Crystal	Symmetry	System	Method	Remark	Result	lab value
ordered MnS0.75Se0.25	#8	-	PBEsol+DMFT	not the ground state	largest screened d-shell local moment in the paramagnetic phase 4.803 μB; largest equal-time local magnetic moment of any d shell 4.823 μB	-
In4BSb5	R3m	-	DFT (r2SCAN)	-	unit-cell parameter a 4.472 angstrom; cell parameter along the c axis 55.24 angstrom; ρ 5.618 g/cm^3; mean distance to the closest neighbouring atom 2.672 angstrom	-
Hg1 Pb5 Te6	#12	-	DFT (r2SCAN)	-	volume 34 Å³/atom	-
Cd1 Pb6 Se7	#139	-	DFT (r2SCAN)	-	volume 29 Å³/atom	-
Cd1 K2 Mg1 Sb2	#115	-	DFT (r2SCAN)	-	formation energy -0.6 eV per atom	-
Se7 Ta1 Te1 W3	#156	-	SCAN	doubtful: it includes the strain energy of another functional's geometry	formation energy -0.5 eV per atom	-
Ag2ZnGa2	P-3m1	-	DFT (LDA)	-	electronic DOS in a window of about ±0.2 eV centered on the Fermi energy 0.212 states/eV per atom	-
Ba6 Bi1 Br3 Sb2	#12	-	rev-vdW-DF2	doubtful	me* 0.40 m_0	-
Hf1 In6 La2 Zn3	#12	-	SOGGA	-	volume 22 Å³/atom	-
Mn1 Nb2 Ta1	#71	same cell size and shape as HfNb2Mn	MACE-MPA-0 (machine-learned potential)	without LO-TO splitting	highest Γ-point phonon frequency 241 cm^-1	-
Ca2NiAuN	P4/mmm	-	hybrid DFT (HSE06)	without LO-TO splitting	highest Γ-point phonon frequency 655 cm^-1	-
rhombohedral Al4C3	-	[11-20] axis strained uniaxially by -1.2%	DFT (PBEsol)	-	ΔE vs. the undeformed cell 1.497 meV per atom; uniaxial stress σ (positive in tension) -3.477 GPa	-
S1 Sb2 Se1 Te2	#2	-	PBEsol+D3(BJ)	-	theoretical bandgap energy 0.0 eV	-
Ru2GaAl	Fm-3m	-	PET-OMAD-S (machine-learned potential)	-	bulk modulus B0 207 GPa	-
wurtzite CdS	-	[1-100] axis strained uniaxially by -0.75%	Stillinger-Weber (force field)	without LO-TO splitting	highest Γ-point phonon frequency 385 cm^-1	CdS (F-43m): highest zone-centre phonon 246 cm⁻¹ (film, 4.1 nm, 100 K, in situ resonant Raman)
TeS2	R-3m	-1% biaxial strain in the (0001) plane	rVV10	-	lowest Γ-point phonon frequency excluding acoustic modes (imaginary reported as negative) 73.31 cm^-1	-
B1 In3 P4	#25	-	hybrid DFT (HSE06)	-	formation energy -0.1 eV per atom	-
Rb2AuCuSe2	C2/m	-	hybrid DFT (HSE06)	-	theoretical direct band gap 2.422 eV	-
W2IrCu	Cmmm	-	PET-MAD-S 1.6 (machine-learned potential)	-	formation energy 0.1 eV per atom	-
Ca1 In1 P1	#156	-	DFT (r2SCAN)	-	directionally averaged hole effective mass (harmonic mean) 0.285 m_0	-
C4 Si2 Ti1 W1	#156	-	DFT (PBEsol)	-	electronic DOS in a window of about ±0.2 eV centered on the Fermi energy 0.382 states/eV per atom; Voigt–Reuss–Hill shear modulus 74.13 GPa; Young's modulus (Voigt–Reuss–Hill average) 198.9 GPa; elastic modulus C11 347.2 GPa; elastic modulus C12 122.1 GPa; elastic modulus C13 140.9 GPa	-
Ag1 Hf1 Pd1	#129	-	SevenNet-l3i5 (machine-learned potential)	-	elastic modulus C44 48.64 GPa; ν_VRH 0.375	-
Al8 Ni1 Zr2	#123	-	MACE-MPA-0 (machine-learned potential)	-	bulk modulus B0 116 GPa	-
Ca2ThS4	Cmmm	-4.5% uniaxial strain along [001], other dimensions held	PBE0+SOC	-	theoretical bandgap energy 3.8 eV	-